First-principles data

Task: estimate the r²SCAN result for FeCoAlSi in Pmmm.
Answer: atomic volume 11 Å3/atom

Q: What does r²SCAN give for LiSGaF (LiSrGaF<sub>6</sub>)?
A: The atomic volume is 13 Å3/atom.

Task: estimate the r²SCAN result for TiVGe in P4/nmm.
Answer: atomic volume 15 Å3/atom

Q: What does r²SCAN give for Ba<sub>9</sub>Sr<sub>2</sub>Ca in P4/mmm?
A: The atomic volume is 63 Å3/atom.

Q: What does r²SCAN give for ScHfAl<sub>2</sub> in Cmmm?
A: The atomic volume is 19 Å3/atom.

Measurements on Ba2SnTe5 (P21/c) find a volume of 36.63 Å³/atom (293 K, diffraction).
Task: estimate the r²SCAN+rVV10 result for Ba<sub>2</sub>SnTe<sub>5</sub> in Cm.
Answer: atomic volume 38 Å3/atom

Q: What does r²SCAN give for V<sub>3</sub>Ni<sub>2</sub>Ir<sub>3</sub> in Immm?
A: The atomic volume is 13 Å3/atom.

Task: estimate the r²SCAN result for PtAu<sub>5</sub>Zn<sub>6</sub> in Immm.
Answer: atomic volume 15 Å3/atom